Simulation summary

Q: What does r²SCAN give for the zirconium platinum antimonide Zr3Pt3Sb4 (I-43d, #220)?
A: The volume is 21.1 A^3/atom.

Q: What does r²SCAN+rVV10 give for intermetallic YCuIn2 (I4/mmm, #139)?
A: The volume is 21.0 A^3/atom.

Q: What does r²SCAN+rVV10 give for the sodium zinc selenide Na2ZnSe2 (Ibam, #72)?
A: The volume is 23.1 A^3/atom.

Task: estimate the r²SCAN+rVV10 result for HfTa2C3 (Immm).
Answer: volume 11.4 A^3/atom

Task: estimate the PBE0 result for KLiO (Cmce).
Answer: volume 14.7 A^3/atom

Q: What does r²SCAN give for CaCu5-type LaCo5 (P6/mmm, #191)?
A: The volume is 14.7 A^3/atom.
Experimentally, it has a volume of 14.96 Å³/atom (diffraction).

Task: estimate the r²SCAN result for intermetallic Ca6AuIn2 (P42/mnm, #136).
Answer: volume 31.1 A^3/atom

Q: What does PBEsol give for intermetallic Nb2MnFe3 (P63/mmc, #194)?
A: The volume is 12.5 A^3/atom.

Q: What does r²SCAN+rVV10 give for Cs2Li2HfSe4 (C222)?
A: The volume is 31.0 A^3/atom.

Task: estimate the r²SCAN result for B2 ScCd (Pm-3m, #221).
Answer: volume 21.8 A^3/atom

Q: What does r²SCAN+U give for the calcium manganese oxide Ca4MnO5 (R-3m, #166)?
A: The volume is 13.2 A^3/atom.

Q: What does r²SCANh give for Mg16OSe8S7 (I-42m)?
A: The volume is 23.4 A^3/atom.

Q: What does HSEsol give for the calcium silver palladium telluride Ca7Ag16PdTe16 (C2/m, #12)?
A: The volume is 26.2 A^3/atom.

Task: estimate the r²SCAN result for InAlN2 (P21).
Answer: volume 12.7 A^3/atom

Q: What does r²SCAN give for the tungsten oxide W64O (I-4m2, #119) (spin-unpolarized)?
A: The volume is 15.8 A^3/atom.

Task: estimate the r²SCAN result for intermetallic PtAu15 (P-6m2, #187).
Answer: volume 17.4 A^3/atom

Q: What does r²SCAN+U give for Ba7 Cu4 La16 O40 Pt4 Sr1 (C2/m, #12)?
A: The volume is 15.5 A^3/atom.

Q: What does r²SCAN give for intermetallic Sm5Zn4In (P4/mmm, #123)?
A: The volume is 24.6 A^3/atom.

Task: estimate the r²SCAN+rVV10 result for AgCuCdSiTe4 (I-4).
Answer: volume 29.2 A^3/atom

Q: What does r²SCAN give for the yttrium cobalt germanide Y2CoGe6 (Cmmm, #65)?
A: The volume is 19.2 A^3/atom.

Q: What does r²SCAN give for the manganese iron rhodium arsenide Mn3FeRh2As3 (Amm2, #38)?
A: The volume is 14.8 A^3/atom.

Q: What does r²SCAN+U give for Ge1 Mg1 Mn1 O4 (P4122, #91)?
A: The volume is 10.8 A^3/atom.

Q: What does r²SCAN give for Sc5Ge2Te2 (Cmce)?
A: The volume is 22.0 A^3/atom.

Task: estimate the rev-vdW-DF2 result for alpha-SnSe (Pnma).
Answer: volume 27.2 A^3/atom
In experiments on SnSe (Fm-3m), the volume is 27.27 Å³/atom (diffraction).

Q: What does r²SCAN+U+rVV10 give for Cr1 In1 O6 Te1 (P321, #150)?
A: The volume is 11.3 A^3/atom.

Q: What does r²SCAN give for the technetium silicide TcSi (P213, #198)?
A: The volume is 13.4 A^3/atom.

Q: What does r²SCAN give for the yttrium bismuth technetium oxide Y6Bi17TcO36 (P1, #1)?
A: The volume is 17.2 A^3/atom.

Task: estimate the HSE06 result for the potassium copper hafnium sulfide KCuHfS3 (Cmcm, #63).
Answer: volume 21.6 A^3/atom

Q: What does r²SCAN give for the scandium indium sulfide ScInS3 (I41md, #109)?
A: The volume is 23.4 A^3/atom.

Task: estimate the r²SCANh result for Cd7 Cu16 S32 Sn8 Sr1 (I-42m, #121).
Answer: volume 21.4 A^3/atom

Task: estimate the r²SCAN+rVV10 result for YAsTe (Pnma).
Answer: volume 25.2 A^3/atom

Q: What does r²SCAN give for the zinc manganese hafnium oxide Zn16MnHf15O48 (R3, #146)?
A: The volume is 11.6 A^3/atom.